{"compound": "TiRhPtAl", "space_group": "I-4m2", "method": "SCAN", "remark": "doubtful: the average over energy may be far from the value at the Fermi level itself, and can even change the other way", "DOS within ~0.2 eV of E_F [states/eV per atom]": 0.274}
{"compound": "TiMo2TaSi4", "space_group": "Pmm2", "system": "uniaxial [010] strain of +1.5%", "method": "HSE", "DOS within ~0.2 eV of E_F [states/eV per atom]": 0.310, "E(ε) − E(0) [meV atom⁻¹]": 2.816, "axial stress under uniaxial loading (tensile positive) [GPa]": 4.078}
{"compound": "Sc3Sb2Te", "space_group": "P-3m1", "method": "SG4", "DOS within ~0.2 eV of E_F [states/eV per atom]": 0.370}
{"compound": "HfZr3CN3", "space_group": "Pmm2", "method": "HSE03", "remark": "doubtful: the k-mesh, or the interpolation on it, may be too coarse", "DOS within ~0.2 eV of E_F [states/eV per atom]": 0.268}
{"compound": "TaTiSi2", "space_group": "Pmn21", "method": "GGA-PBEsol", "DOS within ~0.2 eV of E_F [states/eV per atom]": 0.503, "Hill shear modulus [GPa]": 106.2, "Young's modulus (Voigt–Reuss–Hill average) [GPa]": 267.1, "Poisson's ratio (Voigt–Reuss–Hill average)": 0.257, "longitudinal acoustic velocity (polycrystalline average) [km/s]": 6.351, "v_t (polycrystal) [km/s]": 3.632}
{"compound": "La3CuGe3", "space_group": "Imm2", "system": "biaxially strained by -2% in the (001) plane", "method": "GGA-PBEsol", "DOS within ~0.2 eV of E_F [states/eV per atom]": 0.778, "E(ε) − E(0) [meV atom⁻¹]": 8.365, "mean in-plane stress (negative in compression) [GPa]": -2.914}
{"compound": "alpha-ditantalum carbide", "space_group": "P-3m1", "system": "biaxially strained by +1.6% in the (11-20) plane", "method": "r²SCAN", "DOS within ~0.2 eV of E_F [states/eV per atom]": 0.232, "E(ε) − E(0) [meV atom⁻¹]": 11.91, "mean in-plane stress (negative in compression) [GPa]": 8.367}
{"compound": "D022 niobium trialuminide", "system": "biaxially strained by -1.6% in the (110) plane", "method": "optB88-vdW", "DOS within ~0.2 eV of E_F [states/eV per atom]": 0.158, "average Fermi velocity [10⁵ m/s]": 2.832, "E(ε) − E(0) [meV atom⁻¹]": 8.206, "mean in-plane stress (negative in compression) [GPa]": -5.277}
{"compound": "rhombohedral Sb", "space_group": "R-3m", "system": "-3% biaxial strain in the (10-10) plane", "method": "WC", "DOS within ~0.2 eV of E_F [states/eV per atom]": 0.090}
{"compound": "TiHfSSe3", "space_group": "P3m1", "system": "under 0.5 GPa pressure", "method": "LDA (VWN)", "DOS within ~0.2 eV of E_F [states/eV per atom]": 0.185}
{"compound": "Ti2ZnGa", "space_group": "P4/mmm", "method": "LDA", "DOS within ~0.2 eV of E_F [states/eV per atom]": 0.854, "average Fermi velocity [10⁵ m/s]": 3.116}
{"compound": "Ti2RhPtAl2", "space_group": "P-6m2", "method": "GGA-PBEsol", "DOS within ~0.2 eV of E_F [states/eV per atom]": 0.564}
{"compound": "Ba2Al4Si3Ge", "space_group": "P-4m2", "method": "HSE", "DOS within ~0.2 eV of E_F [states/eV per atom]": 0.296, "Hill shear modulus [GPa]": 33.49, "Young's modulus (Voigt–Reuss–Hill average) [GPa]": 85.17, "stiffness matrix element C11 [GPa]": 91.66, "stiffness matrix element C12 [GPa]": 60.83, "stiffness matrix element C13 [GPa]": 32.70}
{"compound": "hexagonal MnCoGe", "space_group": "P63/mmc", "system": "+2.4% biaxial strain in the (10-10) plane", "method": "HSEsol", "DOS within ~0.2 eV of E_F [states/eV per atom]": 0.277, "spin polarisation of the electronic states near the Fermi level [%]": -17.54, "maximum spin magnetic moment on a single atom [Bohr magnetons]": 3.926, "E(ε) − E(0) [meV atom⁻¹]": 9.851, "mean in-plane stress (negative in compression) [GPa]": 5.028, "experiment": "MnCoGe (hexagonal Ni2In-type, P63/mmc): ordered moment 2.4 μB (for Mn, NMR)"}
{"compound": "Ta2Ti2GeSi", "space_group": "P4mm", "method": "HSEsol", "DOS within ~0.2 eV of E_F [states/eV per atom]": 0.405}
{"compound": "Co3Sn2Ge2", "space_group": "Immm", "method": "GGA-PBEsol", "DOS within ~0.2 eV of E_F [states/eV per atom]": 0.703, "spin polarisation of the electronic states near the Fermi level [%]": -19.60, "maximum spin magnetic moment on a single atom [Bohr magnetons]": 0.272}
{"compound": "Nb3Te2", "space_group": "I4/mmm", "system": "-2% biaxial strain in the (001) plane", "method": "LDA", "DOS within ~0.2 eV of E_F [states/eV per atom]": 0.486}
{"compound": "La2Ni3Ge", "space_group": "P-6m2", "system": "biaxially strained by +1% in the (0001) plane", "method": "HSE", "DOS within ~0.2 eV of E_F [states/eV per atom]": 0.434, "E(ε) − E(0) [meV atom⁻¹]": 2.687, "mean in-plane stress (negative in compression) [GPa]": 1.835}
{"compound": "Hf3ZrC4", "space_group": "Pmmm", "method": "r²SCAN", "DOS within ~0.2 eV of E_F [states/eV per atom]": 0.114, "Hill shear modulus [GPa]": 190.8, "Young's modulus (Voigt–Reuss–Hill average) [GPa]": 455.1, "Poisson's ratio (Voigt–Reuss–Hill average)": 0.193, "longitudinal acoustic velocity (polycrystalline average) [km/s]": 6.715, "v_t (polycrystal) [km/s]": 4.142}
{"compound": "NbRuIrMo", "space_group": "Pmmm", "method": "r²SCAN", "DOS within ~0.2 eV of E_F [states/eV per atom]": 0.957, "average Fermi velocity [10⁵ m/s]": 5.393, "polarization-averaged intraband plasma energy [eV]": 7.793, "directionally averaged resistivity–mean free path product [10⁻¹⁶ Ω m²]": 5.241}
{"compound": "HfW3B4", "space_group": "Pmm2", "method": "GAM", "DOS within ~0.2 eV of E_F [states/eV per atom]": 0.325}
{"compound": "W3Mo3Al2", "space_group": "R32", "method": "HSE", "DOS within ~0.2 eV of E_F [states/eV per atom]": 0.360, "Hill shear modulus [GPa]": 146.9, "Young's modulus (Voigt–Reuss–Hill average) [GPa]": 371.0, "stiffness matrix element C11 [GPa]": 448.8, "stiffness matrix element C12 [GPa]": 157.4, "stiffness matrix element C13 [GPa]": 177.3}
{"compound": "Y3Au2In", "space_group": "P4/mmm", "system": "+2% biaxial strain in the (100) plane, other dimensions held", "method": "MS-B86bl", "DOS within ~0.2 eV of E_F [states/eV per atom]": 0.588, "E(ε) − E(0) [meV atom⁻¹]": 9.520, "mean in-plane stress (negative in compression) [GPa]": 3.068}
{"compound": "Nb2RuAl3", "space_group": "R-3m", "method": "HISS", "DOS within ~0.2 eV of E_F [states/eV per atom]": 0.590}
{"compound": "Y2Fe2CSi2", "space_group": "C2/m", "method": "LDA", "DOS within ~0.2 eV of E_F [states/eV per atom]": 0.465}
{"compound": "Heusler TiCo2Ga", "method": "r²SCAN-L", "DOS within ~0.2 eV of E_F [states/eV per atom]": 0.372, "average Fermi velocity [10⁵ m/s]": 3.375, "spin polarisation of the electronic states near the Fermi level [%]": 90.77, "maximum spin magnetic moment on a single atom [Bohr magnetons]": 0.668}
{"compound": "La7In", "space_group": "Fm-3m", "system": "uniaxial [110] strain of +1.5%", "method": "AM05", "DOS within ~0.2 eV of E_F [states/eV per atom]": 1.273, "E(ε) − E(0) [meV atom⁻¹]": 1.091, "axial stress under uniaxial loading (tensile positive) [GPa]": 0.666}
{"compound": "Ti2Au", "space_group": "I4/mcm", "method": "mTASK", "DOS within ~0.2 eV of E_F [states/eV per atom]": 1.179}
{"compound": "Sr2NiCuAs2", "space_group": "P-6m2", "system": "constrained to the Sr2NiCuP2 lattice", "method": "GAM", "DOS within ~0.2 eV of E_F [states/eV per atom]": 0.346}
{"compound": "CoPt3", "space_group": "C2/m", "method": "HSE", "DOS within ~0.2 eV of E_F [states/eV per atom]": 0.484, "spin polarisation of the electronic states near the Fermi level [%]": -40.75, "Hill shear modulus [GPa]": 88.78, "Young's modulus (Voigt–Reuss–Hill average) [GPa]": 235.6, "maximum spin magnetic moment on a single atom [Bohr magnetons]": 2.469, "Poisson's ratio (Voigt–Reuss–Hill average)": 0.327, "experiment": "CoPt3 (Pm-3m): ordered moment 1.64 μB (for Co, polarized neutron diffraction)"}
{"compound": "CaYB4", "space_group": "P6/mmm", "system": "constrained to the CaScB4 lattice", "method": "rev-vdW-DF2", "DOS within ~0.2 eV of E_F [states/eV per atom]": 0.272}
{"compound": "Hf3VC2Si2", "space_group": "P3m1", "method": "r²SCAN", "DOS within ~0.2 eV of E_F [states/eV per atom]": 0.355, "spin polarisation of the electronic states near the Fermi level [%]": 5.13, "maximum spin magnetic moment on a single atom [Bohr magnetons]": 0.657}